crystal, symmetry, case, expt., functional, remark, result
Sn2SiGe3, P3m1, "Sb substituting for Sn (next to 4 Sn), 1 in 12", -, GGA-PBE, doubtful, unit-cell edge length c 21.23 Å
TaP, I41md, -, "c = 11.33 Å (non-centrosymmetric tetragonal, single crystal, 300 K, single-crystal X-ray diffraction)", r²SCAN, "doubtful: the k-mesh, or the interpolation on it, may be too coarse", unit-cell edge length c 11.45 Å
tetragonal PbTiO3, P4mm, "Al substituting for Pb, 25% Al", -, GGA-PBEsol, doubtful, unit-cell edge length c 4.218 Å
WHfO5, "Pmc2_1, #26", "P dopant on an O site (PO) (site 1 of 5), 10% P", -, GGA-PBEsol, doubtful, unit-cell edge length c 11.94 Å; volumetric strain based on volume per atom -0.839 %
Ga2CS, "R3m, #160", "Ge dopant on a Ga site (GeGa) (3-fold site), 1 in 14", -, GGA-PBEsol, -, unit-cell edge length c 18.37 Å; volumetric strain based on volume per atom -0.472 %
SiO2, I-4m2, "Bi substituting for Si (site 2 of 2), 20% Bi", -, GGA-PBEsol, -, unit-cell edge length c 12.82 Å; mean distance between the dopant and its 4 nearest neighbours 2.110 Å; volumetric strain based on volume per atom 10.64 %
CsReO4, Fddd, "W substituting for Re, 1 in 4", -, GGA-PBEsol, -, unit-cell edge length c 14.65 Å; volumetric strain based on volume per atom 0.484 %
CaC2-type BaO2, -, "F dopant on an O site (FO), 10% F", -, GGA-PBEsol, doubtful, unit-cell edge length c 7.037 Å